Rb2SrPbBr6 in P2_1/c, uniaxial [100] strain of -3.6%
functional: DFT (PBE)
volume: 39.2 Å3/atom

Hf3ZrO8 in Amm2, +0.8% uniaxial strain along [100]
functional: DFT (PBEsol)
remark: doubtful
hole effective mass (harmonic mean over directions): 1.186 mₑ

MgCdGe2P4 in I-4
functional: RPBE
m_e*: 0.12 mₑ

6H-SiC, +2% isotropic strain within the (10-10) plane
functional: GFN1-xTB (tight binding)
hole effective mass (harmonic mean over directions): 0.985 mₑ
lab value: SiC (6H, P63mc): hole mass = 1 m_e (p-type, Hall measurements)

Ru5Rh in P-3m1, +2.4% isotropic strain within the (0001) plane
functional: AM05
density of states within about 0.4 eV of the Fermi energy: 0.925 states/eV per atom
E_strained − E_unstrained: 31.95 meV/atom
direction-averaged in-plane stress σ_ip (positive for tension): 14.73 GPa

NbReB in Fmmm
functional: DFT (r2SCAN)
density of states within about 0.2 eV of the Fermi energy: 0.643 states/eV per atom

Sr2ZrTiO6 in P4/mmm
functional: DFT (PBEsol)
formation energy: -3.27 eV/atom

WMo2N3 in C2/m, +6.75% shear strain between [001] and [010]
functional: MACE-MPA-0 (machine-learned potential)
E_strained − E_unstrained: 28.36 meV/atom
tangential stress: 13.41 GPa

ordered MnS0.5Te0.5 in R3m, +2.25% shear, axes [0001] and [11-20]
functional: DFT (PBE)
average nearest-neighbor distance ⟨d_NN⟩: 2.495 Å
shortest center-to-vertex distance in the S coordination polyhedron: 2.400 Å
first-shell S bond distance (max.): 2.490 Å

InGa5As3P3 in P3m1
functional: DFT (LDA)
theoretical smallest valence-to-conduction band gap at the same k-point: 0.199 eV

TaRu2Co in P4/mmm
functional: DFT (PBE)
density of states within about 0.2 eV of the Fermi energy: 1.161 states/eV per atom
average electron speed at the Fermi level: 3.620 10⁵ m/s
Hill shear modulus: 124.1 GPa
Young's modulus E in the Hill approximation: 322.2 GPa
elastic stiffness c11: 367.7 GPa
elastic stiffness c12: 205.4 GPa

AlAsNP in P3m1
functional: r²SCAN+rVV10
m_e*: 0.46 mₑ

SnSi3C2Ge2 in Amm2
functional: SCAN
density of states within about 0.2 eV of the Fermi energy: 0.207 states/eV per atom

ZnPbSSe in P3m1
functional: HSE06@PBE
theoretical smallest valence-to-conduction band gap at the same k-point: 2.139 eV

CoPd in P-6m2, uniaxial [11-20] strain of +1.2%
functional: DFT (LDA)
density of states within about 0.2 eV of the Fermi energy: 1.065 states/eV per atom
average electron speed at the Fermi level: 3.197 10⁵ m/s
spin polarization near the Fermi level: -73.51 %
maximum site-projected spin moment: 1.889 Bohr magnetons
lab value: unstrained Co0.5Pd0.5 (alloy, Fm-3m): ordered moment = 1.97 μB (for Co, magnetic diffuse neutron scattering)

wurtzite BP
functional: DFT (PBEsol)
crystallographic density D_x: 3.005 g/cm3
average nearest-neighbor distance ⟨d_NN⟩: 1.952 Å
a: 3.180 Å
lattice constant c: 5.275 Å
average nearest-neighbor distance at the 4-coordinate B site: 1.957 Å
lab value: BP (cubic, F-43m): density = 2.9 g/cm³ (298 K)

HfVN2 in P-6m2
functional: optB88-vdW
K_0: 273 GPa

Al3PAs2 in I-4m2
functional: HSE06@PBE
theoretical VBM–CBM gap: 2.09 eV

LiNbSe3 in R-3c, at 16 gigapascals
functional: DFT (PBEsol)
a: 6.517 Å
lattice constant c: 15.02 Å
crystallographic density D_x: 6.071 g/cm3
average nearest-neighbor distance ⟨d_NN⟩: 2.344 Å
average nearest-neighbor distance at the 3-coordinate Se site: 2.405 Å

Al6N5P in Cm
functional: HSEsol
theoretical VBM–CBM gap: 1.55 eV

Cu6SeS5 in P3m1
functional: PET-OMat-S (machine-learned potential)
formation energy: -0.18 eV/atom

TaW2Mo3N6 in P3m1, -0.75% isotropic strain within the (11-20) plane
functional: DFT (PBE)
density of states within about 0.4 eV of the Fermi energy: 0.700 states/eV per atom
E_strained − E_unstrained: 1.641 meV/atom
direction-averaged in-plane stress σ_ip (positive for tension): -2.872 GPa

cubic CaTiO3
functional: GW (G0W0@PBE)
theoretical VBM–CBM gap: 3.43 eV
lab value: CaTiO3 (Pnma): band gap = 3.6 eV (approximate)

CuAl in Pm-3m, fixed RhAl cell
functional: DFT (PBE)
density of states within about 0.2 eV of the Fermi energy: 0.345 states/eV per atom
average electron speed at the Fermi level: 8.950 10⁵ m/s